[DFT-PBEsol] Rb2InScS4 (P2/m) (remark: without LO-TO splitting): highest-frequency Γ mode without LO–TO splitting = 300 cm^-1
[optB88-vdW] GeCl3 (R-3, #148): ΔEf = -1.0 eV/atom
[DFT-r2SCAN] scheelite-type lutetium orthovanadate: mean atomic volume = 11 Å³/atom [measured: LuVO4 (I41/amd): volume = 12.80 Å³/atom (298 K, diffraction)]
[rVV10] Bi2S2Se (R-3m, #166), +0.8% strain applied along the [1-100] axis: calculated lowest direct band-gap energy E_dir = 0.515 eV